{"compound": "TaMo3S8", "space_group": "P-6m2", "method": "GFN1-xTB (tight binding)", "remark": "doubtful: it relaxed to a cell whose proportions differ from the given one's by over 8%", "N(E) within ~0.4 eV of EF [states/eV per atom]": 0.220}
{"compound": "InGaSc2N4", "space_group": "P3m1", "system": "P3m1 order with 10% unlike pairs", "method": "rSCAN", "remark": "doubtful: it includes the strain energy of another functional's geometry", "total energy minus that of the P3m1 configuration in which 20% of pairs are unlike [meV atom⁻¹]": -8.602}
{"compound": "Ge2Si3Sn", "space_group": "No. 156", "system": "(0001)-plane biaxial strain: +3.6%", "method": "PET-OMat-S (machine-learned potential)", "average volume per atom [A^3/atom]": 25.3}
{"compound": "intermetallic TiCoPtCu", "space_group": "No. 47", "method": "DFT-PBE", "remark": "without LO-TO splitting", "highest phonon wavenumber at q = 0 (without LO–TO splitting) [cm^-1]": 265}
{"compound": "Cd2HgS2Se", "space_group": "No. 156", "method": "Stillinger-Weber (force field)", "average volume per atom [A^3/atom]": 25.8}
{"compound": "tetragonal BaO3Ti", "space_group": "No. 99", "system": "(110)-plane biaxial strain: +1.2%", "lab value": "unstrained BaO3Ti (P4mm): volume = 12.86 Å³/atom (diffraction)", "method": "DFT-PBE", "average volume per atom [A^3/atom]": 13.6}
{"compound": "rubidium nitride RbN2", "space_group": "No. 139", "method": "PBEsol+D3(BJ)", "N(E) within ~0.2 eV of EF [states/eV per atom]": 0.598, "mean Fermi velocity ⟨vF⟩ [10⁵ m/s]": 3.621}
{"compound": "hafnium zirconium nitride Hf3ZrN2", "space_group": "No. 38", "method": "SevenNet-l3i5 (machine-learned potential)", "frequency of the lowest Γ-point optical mode (negative values denote imaginary frequencies) [cm^-1]": 36.39}